First-principles data

## GaS (gallium sulfide) in R3m, no. 160, -1.5% equibiaxial strain in (0001)
r2SCAN0 results
calculated E_g (direct): 4.144 eV
experiment: unstrained GaS (P63/mmc): smallest direct gap = 3.05 eV

## Be2Zn3S5 in R3m
PBEsol results
remark: doubtful
isotropic average of the lattice thermal conductivity tensor at 300 K: 22.05 W/(m·K)
c-axis component of the lattice thermal conductivity tensor at 300 K: 15.45 W/(m·K)

## TeSe2 in C2/m, no. 12, -1% uniaxial deformation along [001]
r2SCAN+D3(BJ) results
calculated energy gap: 0.5 eV

## Ba2TaSnO6 (barium tantalum tin oxide) in P4/mmm, no. 123
WC results
density of states within about 0.2 eV of the Fermi energy: 0.110 states/eV per atom

## ScSnIO6 in P312, no. 149, +1.2% equibiaxial strain in (0001)
PBEsol results
remark: doubtful
relative permittivity ε_r (electronic contribution, averaged over directions): 6.113
zero-frequency electronic refractive index (directional average): 2.472

## BaPbS2 (barium lead sulfide) in Pm, no. 6, using the BaSnS2 cell parameters
r2SCAN results
mean NN distance: 2.774 Å
avg. NN distance at the Pb site (3 neighbors): 2.727 Å

## intermetallic Hf2WPd in P4/mmm, no. 123, +4.5% uniaxial deformation along [110]
r2SCAN results
density of states within about 0.2 eV of the Fermi energy: 0.699 states/eV per atom
average Fermi velocity: 4.243 10⁵ m/s
strain energy: 20.08 meV/atom
uniaxial tensile stress (negative in compression): 7.787 GPa

## CuAlSe2 in P63/mmc
r2SCAN+D3(BJ)-ATM results
calculated E_g (direct): 1.528 eV
experiment: CuAlSe2 (chalcopyrite, I-42d): band gap = 2.65 eV (110 K)

## LiTiRhSi (lithium titanium rhodium silicide) in F-43m, no. 216
PET-OMAD-S+D3(BJ) (machine-learned potential) results
bulk modulus K: 168 GPa

## La2Ge2Se in R-3m, no. 166, using the La2Ge2Te cell parameters
HSE06 results
calculated energy gap: 0.0 eV

## HfTeH2 in R3m, no. 160
HISS results
calculated E_g (direct): 1.642 eV
hole conductivity effective mass (directional harmonic mean): 0.265 mₑ
shear modulus (VRH average): 67.92 GPa
modulus of elasticity (Hill average): 166.2 GPa
C11: 217.1 GPa
C12: 56.21 GPa

## Ca2InIO6 in R3, no. 146
PBEsol results
remark: doubtful
hole conductivity effective mass (directional harmonic mean): 1.974 mₑ